First-principles data

hybrid DFT (HSE06) gives Te2Se (space group P63mc) a calculated Eg^dir of 0.85 eV and a calculated electronic band gap Eg with SOC included of 0.41 eV.
DFT (r2SCAN) predicts that Ta3P (space group P42/n) has a density of 14.68 g/cc, a signed distance to the hull of all other phases (positive above) of -54 meV atom⁻¹, a cohesive energy (E_coh) of 7.48 eV atom⁻¹ and a total DOS at the Fermi energy of 0.50 per eV per atom. Experiment gives it a density of 14.746 g/cm³ (X-ray).
DFT (r2SCAN) gives GaAl2P3 (space group No. 9) a density of 2.93 g/cc, a signed distance to the hull of all other phases (positive above) of 3 meV atom⁻¹ and a cohesive energy (E_coh) of 4.03 eV atom⁻¹.
DFT (r2SCAN) predicts that Hf3AsN (space group Cmcm) has a net magnetic moment μ of 0.00 Bohr magnetons per atom.
r²SCAN+rVV10, from the Fermi surface gives Pt2Te3 (space group No. 166) an average plasma frequency of 3.59 eV.
DFT (r2SCAN) gives the (010) surface plane of MgAg5 (space group No. 65) an E_vac − EF of 4.13 eV.
DFT (r2SCAN) predicts that Zr3Zn3N (space group No. 227) has a width of the hyperbolic energy window of 0.00 eV, a chroma C* of 13, a CIE L* of 74.9, an a* (redness/greenness) of -2, a b* of 13 and a plasma energy (minimum over polarisation directions) of 1.92 eV.
r²SCAN+U predicts that RbNiCrF6 (space group Imma) has a density of 3.87 g/cc and a signed distance to the hull of all other phases (positive above) of -8 meV atom⁻¹.
DFT (r2SCAN) predicts that CuGa2AsTe2 (space group No. 119) has a max. principal κL (300 K, BTE, r2SCAN) of 15.28 W/m-K and an increase in κL from natural abundance to isotopically pure at 300 K in r2SCAN of 2.9 %.
DFT (r2SCAN) predicts that BaAg2SiS4 (space group I222) has an atomic volume of 23.2 Å^3/atom.
HSE06, of the electrons alone, at long wavelengths predicts that Ba3SiO5 (space group I4/mcm) has a n_max − n_min of 0.008 and an optical index n of 1.839.
G₀W₀@r²SCAN predicts that Hg2SiF5 (space group No. 11) has a G0W0/r2SCAN relative band narrowing at EF of -8 %, an occupied bandwidth from G₀W₀ on top of r²SCAN of 12.88 eV and a G0W0 quasiparticle weight at the Fermi level (r2SCAN starting point) of 0.607.
hybrid DFT (HSE06) gives Ca2FeO3Cl (space group No. 129) a calculated Eg^dir of 3.90 eV. Measurements on Ca2FeO3Cl (P4/nmm) find a band gap of 2.19 eV (ellipsometry).
r²SCAN+rVV10 predicts that RbLaSi(CN2)4 (space group I-4) has a net magnetic moment μ of 0.00 Bohr magnetons per atom.
hybrid DFT (HSE06) predicts that willemite-type zinc germanate has a high-frequency dielectric constant of 3.04, a frequency of the lowest-lying optic mode at the zone centre of 68 cm-1 and a wavenumber of the highest vibrational mode at the Brillouin zone center with TO–LO splitting of 824 cm-1.
DFT (r2SCAN) predicts that the (10-10) surface plane of Co2Al5 (space group No. 194) (no spin) has an E_vac − EF of 4.37 eV.